With a photodiode's simulation (drift-diffusion, with HSE06's gap and carriers and r2SCAN+rVV10's spectrum), we obtain for PbGe3Se4 (Pm) a bandwidth × quantum efficiency of 0.00 GHz and a QE (λ = 980 nm) of 0.00 %.
Calculations on 1T-zirconium(IV) selenide (P3̄m1, trigonal) (temperature: 300, mass of: Zr, mass: 183.8) with Boltzmann equation in r2SCAN+D4, with Zr's mass set to 183.8 yield a relative coherence contribution to the lattice thermal conductivity at 300 K (BTE, r2SCAN, one element's mass changed) of 1.07 %, a Γ_4ph/Γ_total of heat-carrying phonons at 300 K (r2SCAN, BTE, mass of one element changed) of 6.5 %, a phonon mean free path at 50% cumulative lattice thermal conductivity at 300 K (BTE, r2SCAN, one element's mass changed) of 60.3 nm, a BTE-calculated LTC along the a axis at 300 K using r2SCAN with one element assigned a different mass of 8.54 W/mK, a b-direction κph at 300 K from the Peierls–Boltzmann equation at the r²SCAN level, with one element assigned a different atomic mass of 8.54 W/mK and a κph ∥ c (300 K, phonon BTE, DFT-r2SCAN, modified mass for one element) of 1.56 W/mK.
With r2SCAN, on the structure from HSE06, of the electrons alone, at long wavelengths, we obtain for In₂(CN₂)₃ (R3̄c, rhombohedral) a refractive index n (r2SCAN) of 1.950 and a birefringence calculated with r²SCAN of 0.573.
With HSE06, we obtain for SrLaTa2O3N3 (P1) a volume of 13 Å^3/atom.
With r2SCAN, we obtain for La₂ThB₂N₄ (Immm, orthorhombic) a heat of formation of -1.5 eV atom⁻¹.
Calculations on CuGeAsTe (I2₁2₁2₁, orthorhombic) with r2SCAN+rVV10 yield a volume of 24 Å^3/atom.
Calculations on chalcopyrite MgSiP2 (I-42d) with HSE06 yield a volume of 21 Å^3/atom. In experiments on it, the volume is 20.65 Å³/atom (diffraction).
With r2SCAN+rVV10, we obtain for spinel CuIn₅S₈ a volume of 22 Å^3/atom.
Calculations on ScGaO₃ (Pna2₁, orthorhombic) with r2SCAN+rVV10 yield a lowest principal piezoelectric d coefficient (E ∥ polar axis) of -1.8 pC/N, a highest piezoelectric coupling k² for thickness-shear vibration of 0.6 %, a maximum e31,f of 0.41 C m⁻² and a highest thin-film figure of merit for energy harvesting (e31,f²/ε) of 1.4 GPa.
Calculations on dolomite-type MgSn(BO₃)₂ with r2SCAN with independent particles and HSE06's gap yield a constringence of 64.6, a variation of the optical absorption onset with polarisation of 0.74 eV, an independent-particle electronic dielectric constant of 3.02, a photovoltaic efficiency limit for an absorber thickness of 500 nm of 0.0 % and an absorption coefficient at 589 nm of 0.00 per μm.
Calculations on Li₆MgPb₂ (P3̄m1, trigonal) with r2SCAN yield an rms group velocity of electrons at the Fermi energy of 6.32 10⁵ m/s, an unscreened plasma frequency along a of 3.35 eV, an ωp,b of 3.35 eV and an unscreened plasma frequency along c of 2.63 eV.
Calculations on CaMg₂(AsO₄)₂ (R3̄, rhombohedral) with r2SCAN yield a volume of 12 Å^3/atom.